Computed values

- Ti3MoN2 in Imm2, (010) surface, 8.3 Å film: optB86b-vdW density of states within about 0.2 eV of the Fermi level 0.880 states/eV per atom
- Ta2NbN3 in P3: DFT-r2SCAN (remark: doubtful: it includes the strain energy of another functional's geometry) energy of formation -1.33 eV per atom
- Ba2HF3 in R3m, no. 160, O substitutional on F (site 3 of 3), 1 in 12: DFT-PBEsol net spin moment of the cell 1 μB, largest spin moment on one atom 0.439 μB
- PdSn4 in Ccce: DFT-PBE volume 25.5 Å³ per atom [expt.: volume = 23.55 Å³/atom (diffraction)]
- Ca2K3SbO6 in Fddd, no. 70, neutral Sb antisite on the Ca site, 24-atom cell, from the pure elements: PET-OMat-S (machine-learned potential) defect formation energy 5.25 eV
- black As: PBE+D3(BJ) lattice constant a 3.745 Å, lattice constant b 10.82 Å, lattice constant c 4.290 Å, density 5.726 g/cm³, mean distance to the nearest neighbour 2.484 Å, mean spacing of the layers 5.410 Å [expt.: a = 3.64, b = 11.09, c = 4.46 Å (orthorhombic black-phosphorus type, X-ray diffraction, on the paper's own axes), density = 5.577 g/cm³ (arsenolamprite (orthorhombic, black phosphorus type), calculated from X-ray cell, natural mineral)]
- cotunnite-type CaH2 in Pnma, (010) surface, 5.3 Å film: DFT-PBEsol surface energy 0.77 J/m²
- VCrO4-III, (110) slab, 9.2 Å film: DFT-PBEsol calculated band gap 0.18 eV [expt.: bulk VCrO4 (orthorhombic VCrO4-type (phase III), Cmcm): band gap = 2.62 eV (powder, 300 K, optical absorption)]
- ordered GaP0.5As0.5 in R3m, no. 160, neutral P antisite on the As site (site 1 of 2), 32-atom cell: DFT-PBEsol mean outward shift of the defect site's first shell of neighbours -0.057 Å, largest shift of a host atom 0.064 Å
- Hg2SnCdTeS3 in I4/mmm, no. 139: DFT-PBEsol (remark: doubtful) density of states within about 0.4 eV of the Fermi level 0.248 states/eV per atom
- tetragonal GeO2, (100) slab, 11.1 Å film: PBE0@PBE calculated smallest direct gap 4.672 eV [expt.: bulk GeO2 (rutile, P42/mnm): band gap = 4.68 eV]
- CuAl in C2/m, no. 12, (100) slab, 11.3 Å film: DFT-PBEsol surface energy 1.43 J/m²
- 3R-MoSSe, ultrathin sheet, 3 layers: PBE+D3(BJ) (remark: doubtful) electron affinity 5.74 eV
- Mn3CdTe4 in P-3m1, no. 164: DFT-PBE (remark: not the ground state; without LO-TO splitting) top optical phonon 160 cm⁻¹
- SnPbTeSe in P4/mmm, no. 123: DFT-PBEsol lattice constant a 4.407 Å, lattice constant c 6.205 Å, density 7.338 g/cm³, mean distance to the nearest neighbour 3.102 Å, mean distance from Te to its 6 nearest neighbours 3.111 Å, mean distance from Se to its 6 nearest neighbours 3.111 Å
- Al2PAs in R3m: DFT-PBEsol lowest optical phonon at the zone centre (negative if imaginary) 85.09 cm⁻¹, mean electronic relative permittivity 8.903, long-wavelength refractive index (mean over directions) 2.984, birefringence (extraordinary less ordinary index) -0.002